Calculations on ZnSrC<sub>2</sub>O<sub>6</sub> (R-3) with HSE yield a calculated energy gap of 6.05 eV.
Calculations on BaCa2Cd (Cmcm) with HSE yield a calculated energy gap of 0.00 eV.
With r²SCAN, we obtain for Pd<sub>2</sub>Si (P6<sub>3</sub>/mmc) (external pressure of 10 GPa) a mean atomic volume of 13.5 Å^3/atom. When Pd2Si (P-62m) at ambient pressure is measured, the volume is 13.94 Å³/atom (diffraction).
Calculations on AlAuSiSe<sub>4</sub> (I-4) with GGA-PBEsol yield a directional harmonic mean hole mass ⟨1/m<sub>h</sub>*⟩⁻¹ of 1.097 m_0, a Voigt–Reuss–Hill shear modulus of 22.89 GPa, a modulus of elasticity (Hill average) of 58.24 GPa, a c<sub>11</sub> of 60.82 GPa and a c<sub>12</sub> of 30.82 GPa.
With GGA-PBEsol, we obtain for Ni<sub>5</sub>Co<sub>4</sub>FeMn<sub>2</sub> (Pmm2) ((001) plane strained biaxially by +3%) an electronic density of states near the Fermi level (within about 0.4 eV) of 1.258 states/eV per atom, a spin polarization near the Fermi level of -0.64 %, a largest atomic spin magnetic moment of 2.850 Bohr magnetons and a mean biaxial stress (tension positive) of 6.010 GPa.
With PBEsol+D3(BJ), we obtain for GaAl<sub>2</sub>InP<sub>3</sub>Sb (Imm2) (remark: doubtful: it includes the strain energy of another functional's geometry) a heat of formation of -0.22 eV per atom.
With GGA-PBEsol, we obtain for BiInKH (P3m1) a Voigt–Reuss–Hill shear modulus of 12.62 GPa, a modulus of elasticity (Hill average) of 31.32 GPa, a c<sub>11</sub> of 56.52 GPa, a c<sub>12</sub> of 19.42 GPa and a c<sub>13</sub> of 10.55 GPa.
With CAM-B3LYP, we obtain for chalcopyrite GaCuTe<sub>2</sub> a calculated minimum vertical band gap of 3.567 eV. Experiment gives it a band gap of 1.24 eV (chalcopyrite, direct).
Calculations on VTiO<sub>4</sub> (I-4m2) (using the TiNbO<sub>4</sub> cell parameters) with r²SCAN yield an electronic density of states near the Fermi level (within about 0.2 eV) of 0.619 states/eV per atom, a spin polarization near the Fermi level of 100 % and a largest atomic spin magnetic moment of 1.095 Bohr magnetons.
Calculations on Al<sub>7</sub>LiSr<sub>2</sub> (P-4m2) with MACE-MPA-0 (machine-learned potential) yield a heat of formation of -0.22 eV per atom.
With LDA, we obtain for AgF<sub>2</sub>H (R-3m) a mean atomic volume of 13.0 Å^3/atom.
Calculations on Au<sub>2</sub>TlSb (P4/mmm) with r²SCAN yield an electronic density of states near the Fermi level (within about 0.2 eV) of 0.418 states/eV per atom and an avg. Fermi velocity v<sub>F</sub> of 9.976 10⁵ m/s.